Simulation summary

crystal & space group & functional & remark & result & lab value \\
\hline
hexagonal CsLuO$_{2}$ & P6$_{3}$/mmc, no. 194 & r2SCANh & - & net magnetic moment μ 0.00 μB/atom & - \\
orthorhombic Hg$_{6}$S$_{3}$F$_{2}$ & Fmm2, no. 42 & r2SCAN+D4 & - & atomic volume 23.0 Å^3/atom & - \\
rhombohedral ZnSi$_{4}$P$_{4}$Br$_{2}$ & R$\bar{3}$m, no. 166 & r²SCAN & - & atomic volume 22.7 Å^3/atom & - \\
KAlMo2O8 & P-3m1 & r²SCAN & - & atomic volume 15.6 Å^3/atom & - \\
monoclinic Pd$_{3}$Pb$_{2}$S$_{2}$ & C2/m, no. 12 & r²SCAN & - & net magnetic moment μ 0.00 μB/atom & - \\
ScRhGa2 & Cmcm & r²SCAN & - & net magnetic moment μ 0.00 μB/atom & - \\
orthorhombic Ca$_{3}$InAs$_{3}$ & Pnma, no. 62 & r2SCAN+rVV10 & - & theoretical density 4.27 g cm⁻³; decomposition energy ΔE$_{d}$ (compound minus competing phases) -13 meV atom⁻¹; E$_{coh}$ 3.83 eV/atom & - \\
CsKCl2 & Fm-3m & r2SCAN0 & - & net magnetic moment μ 0.00 μB/atom & - \\
Ta4WGe3B & Cmcm & GGA-PBE & - & theoretical density 13.69 g cm⁻³; decomposition energy ΔE$_{d}$ (compound minus competing phases) 77 meV atom⁻¹; E$_{coh}$ 6.80 eV/atom; electronic density of states at the Fermi level N(E$_{F}$) 0.44 per eV per atom & - \\
rhombohedral NaInS$_{2}$ & R$\bar{3}$m, no. 166 & r2SCAN+rVV10 & - & net magnetic moment μ 0.00 μB/atom & - \\
orthorhombic Cs$_{2}$Au$_{2}$BrCl$_{5}$ & Cmmm, no. 65 & r2SCAN+rVV10 & - & theoretical density 5.09 g cm⁻³; decomposition energy ΔE$_{d}$ (compound minus competing phases) 1 meV atom⁻¹; E$_{coh}$ 2.99 eV/atom & - \\
trigonal Eu$_{3}$Mg$_{2}$P$_{2}$Br$_{4}$ & P$\bar{3}$m1, no. 164 & r2SCAN+rVV10 & - & theoretical density 4.62 g cm⁻³; decomposition energy ΔE$_{d}$ (compound minus competing phases) 42 meV atom⁻¹; E$_{coh}$ 3.92 eV/atom & - \\
orthorhombic CeRe$_{2}$B$_{6}$ & Immm, no. 71 & r²SCAN & - & formation enthalpy -0.49 eV/atom & - \\
SrLuCuFeO5 & P4mm & r2SCAN+U & - & theoretical density 6.96 g cm⁻³; decomposition energy ΔE$_{d}$ (compound minus competing phases) 26 meV atom⁻¹ & - \\
orthorhombic Sr$_{2}$ZnSb$_{2}$ & Pmmn, no. 59 & r²SCAN & - & formation enthalpy -1.01 eV/atom & - \\
anti-CdCl2-type Cs$_{2}$O & - & DD-r2SCANH with spin-orbit coupling & - & DD-r2SCANH minimum direct gap minus fundamental gap 0.60 eV & - \\
MgCuO₂ & #51 & r²SCAN & - & maximum local moment m$_{max}$ 0.56 Bohr magnetons; J$_{s}$ 0.00 T; energy gain of the FM state over the most stable alternative spin configuration -100 meV per magnetic atom & - \\
monoclinic NaNd$_{2}$RuO$_{6}$ & P2$_{1}$/c, no. 14 & r²SCAN & - & atomic volume 12.9 Å^3/atom & volume = 12.79 Å³/atom (diffraction) \\
fluorite-type MnF$_{2}$ & - & r2SCAN+U+rVV10 & - & theoretical density 4.50 g cm⁻³; decomposition energy ΔE$_{d}$ (compound minus competing phases) 15 meV atom⁻¹ & MnF2 (P42/mnm): density = 3.98 g/cm³ (single crystal) \\
LaTa4B4C & Pmmn & GGA-PBE & - & theoretical density 11.69 g cm⁻³; decomposition energy ΔE$_{d}$ (compound minus competing phases) 84 meV atom⁻¹; E$_{coh}$ 7.58 eV/atom; electronic density of states at the Fermi level N(E$_{F}$) 0.34 per eV per atom & - \\
Mn2VF6 & P42/mnm & r2SCAN+U+rVV10 & - & net magnetic moment μ 0.00 μB/atom & - \\
tetragonal Rb$_{4}$Co$_{3}$O$_{8}$ & P$\bar{4}$, no. 81 & r2SCAN+U & - & maximum local moment m$_{max}$ 2.87 Bohr magnetons; J$_{s}$ 0.00 T; energy gain of the FM state over the most stable alternative spin configuration -287 meV per magnetic atom & - \\
InCr3S6 & R3 & r²SCAN & - & net magnetic moment μ 0.90 μB/atom & - \\
trigonal CoOsIr & P$\bar{3}$m1, no. 164 & GGA-PBEsol & - & formation enthalpy 0.04 eV/atom & - \\
tetragonal Cs$_{3}$FeBr$_{5}$ & I4/mcm, no. 140 & r2SCAN+rVV10 & the magnetic order is undecided & maximum local moment m$_{max}$ 3.42 Bohr magnetons; J$_{s}$ 0.14 T; energy gain of the FM state over the most stable alternative spin configuration 0.0 meV per magnetic atom & - \\
tetragonal LaPt$_{2}$AlSn & P4/nmm, no. 129 & r²SCAN & - & formation enthalpy -1.06 eV/atom & - \\
grattarolaite (Fe$_{3}$O$_{3}$(PO$_{4}$)) & - & GGA-PBE & - & theoretical density 3.97 g cm⁻³; E$_{coh}$ 5.21 eV/atom & density = 4.06 g/cm³ (single crystal, 298 K, X-ray diffraction) \\
tetragonal Li$_{3}$Mn$_{2}$SnAs & P4mm, no. 99 & r2SCAN, by a search for non-collinear orders & - & M$_{tot}$ (noncollinear) 0.00 μB per formula unit & - \\
monoclinic Cs$_{2}$NaMnF$_{6}$ & C2, no. 5 & the learned potential PET-OMATPES, at its own relaxed structure and not DFT's & - & equilibrium volume predicted by a machine-learned interatomic potential 18.08 Å^3/atom; formation energy ΔE$_{f}$ with structures relaxed and evaluated by a machine-learned interatomic potential -2.965 eV/atom; MLIP energy above competing phases (MLIP-relaxed structures) 68 meV atom⁻¹ & - \\
cubic V$_{2}$O$_{5}$ & I2$_{1}$3, no. 199 & HSE & - & theoretical direct gap E$_{g}$^dir 4.38 eV & V2O5 (Pmmn): smallest direct gap = 2.3 eV (powder, diffuse reflectance) \\
orthorhombic MnCo$_{3}$Ge$_{2}$ & Immm, no. 71 & r²SCAN & - & maximum local moment m$_{max}$ 3.37 Bohr magnetons; J$_{s}$ 1.02 T; magnitude of the spin polarization at the Fermi level 54 %; energy gain of the FM state over the most stable alternative spin configuration 92 meV per magnetic atom & - \\
rhombohedral KAlSbCl$_{7}$ & R3, no. 146 & GGA-PBE & - & net magnetic moment μ 0.00 μB/atom & - \\